Formula; Space group; Case; Theory; Remark; Result; experiment
CuPt-ordered Ga0.5Al0.5As; -; -; r²SCAN's bands fitted to HSE06's (with spin-orbit coupling); -; HSE06 band gap of the underlying bands, including spin–orbit coupling 1.81 eV; -
Mn3Ga2O8; C2/m, monoclinic; -; HSE06 hybrid DFT; without scattering by spins; "κ_lat (a axis, 300 K, HSE06 BTE) 9.00 W/mK; BTE-calculated LTC along the b axis at 300 K using HSE06 14.59 W/mK; component of the lattice thermal conductivity tensor along c at 300 K (DFT-HSE06, BTE) 8.10 W/mK; isotropic average of κl at 300 K in the absence of isotopic disorder (HSE06 Boltzmann transport calculation) 10.54 W/mK; phonon thermal conductivity in the direction of highest conductivity at 300 K from HSE06 Boltzmann transport calculations 14.59 W/mK"; -
AgCd2GaTe4; Cm; -; HSE06 with spin-orbit coupling where it matters, at 300 K; -; density of states effective mass for electrons mde with the HSE06 hybrid functional 0.09 m_e; -
Hf2TiO6; Pbcn, orthorhombic; -; r2SCAN meta-GGA; -; "density 8.08 g/cm3; E_hull (compound itself excluded from the hull) 22 meV/atom; cohesive energy 7.45 eV per atom"; -
AlGe3C3N; Pm, monoclinic; -; r2SCAN meta-GGA; -; theoretical bandgap 2.19 eV; -
ScB3O6; C2, monoclinic; -; r²SCAN, from the elastic constants; -; "longitudinal sound velocity vl (polycrystalline average) 6.74 km s⁻¹; polycrystalline transverse sound velocity 3.20 km s⁻¹; θD from the elastic constants Cij 394 K"; -
MgMnTe2; P-4m2; gap: HSE06, wavelength: 589, thickness: 200; an independent-particle absorption spectrum (r²SCAN, shifted to HSE06's gap); -; "theoretical absorption onset offset E_onset − Eg 0.04 eV; index of refraction at 589 nm 2.52; refractive-index anisotropy at 589 nm 0.041"; -
NbTe4; P4/mcc; -; r²SCAN+rVV10; -; mean atomic volume 29.4 Å^3/atom; volume = 28.88 Å³/atom (diffraction)